Computed values

| Compound | Symmetry | Case | Functional | Remark | Result | observed |
|---|---|---|---|---|---|---|
| PbSi9 | C2 | - | MACE-MPA-0 (machine-learned potential) | - | volume per atom 17.0 A^3/atom | - |
| Sn7S2Se5 | C2/m | - | GGA-PBE | - | volume per atom 27.7 A^3/atom | - |
| BaSr2PAs | P4mm | - | WC | - | calculated bandgap 1.05 eV | - |
| Bi2TiAlO6 | P4/mmm | at 3 GPa | MACE-MPA-0 (machine-learned potential) | - | volume per atom 11.6 A^3/atom | - |
| GdN | Fm-3m | - | MACE-MPA-0 (machine-learned potential) | - | volume per atom 15.5 A^3/atom | volume 15.62 Å³/atom (diffraction) |
| Mo3Ir | Pm-3n | +1.5% biaxial strain in the (110) plane, other dimensions held | PET-OMat-S (machine-learned potential) | - | E_strain 12.03 meV atom⁻¹; ⟨σ∥⟩ (tension positive) 8.032 GPa | - |
| CdZnTe2 | Pmn21 | +1% biaxial strain in the (001) plane | r2SCAN meta-GGA | - | cell length a 4.500 Å; unit-cell parameter b 7.875 Å; c lattice constant 7.271 Å; ρ 5.582 g/cm³; average nearest-neighbor distance 2.705 Å; d_min(Zn–first shell) 2.659 Å | - |
| BaSrFeBiO6 | F-43m | - | GGA-PBEsol | not the ground state | volume per atom 13.7 A^3/atom | - |
| ScAg4 | I4/m | at 2 GPa | GGA-PBEsol | - | cell length a 6.486 Å; c lattice constant 4.013 Å; ρ 9.371 g/cm³; average nearest-neighbor distance 2.865 Å; d_min(Sc–first shell) 2.872 Å; distance from scandium to the furthest atom in its first coordination sphere 2.901 Å | ScAg4 (I4/m) at ambient pressure: a = 6.574, c = 4.069 Å (diffraction) |
| Al3PAs2 | Cc | - | PBE+D3 | doubtful: it includes the strain energy of another functional's geometry | energy per atom referenced to the Imm2 atomic arrangement -0.525 meV atom⁻¹ | - |
| rock-salt NaBr | Fm-3m | - | GGA-PBEsol | - | ΔHf -1.67 eV/atom | formation enthalpy -359.9 kJ/mol (298 K, thermochemical tables) |
| MgCdSTe | P3m1 | +3% biaxial strain in the (0001) plane | WC | - | calculated smallest direct gap 0.548 eV | - |
| Ta3Ga | Pm-3n | - | BLYP | - | density of states N(E) averaged over approximately EF ± 0.2 eV 1.480 states/eV per atom | - |
| ZrNbN2 | P-6m2 | -1% biaxial strain in the (0001) plane | GGA-PBEsol | - | volume per atom 10.9 A^3/atom | - |
| KNaFeF4 | I4mm | -1% uniaxial strain along [001] | GGA-PBEsol | - | maximum site-projected spin moment 3.226 μ_B; E_strain 0.345 meV atom⁻¹; σ_uniaxial (tensile > 0) -0.778 GPa | - |
| Mn3Co2Ni | P4/mmm | +0.8% biaxial strain in the (001) plane | GGA-PBE | - | density of states N(E) averaged over approximately EF ± 0.2 eV 0.786 states/eV per atom; spin polarisation in the vicinity of the Fermi level 60.99 %; maximum site-projected spin moment 3.283 μ_B; E_strain 1.235 meV atom⁻¹; ⟨σ∥⟩ (tension positive) 2.174 GPa | - |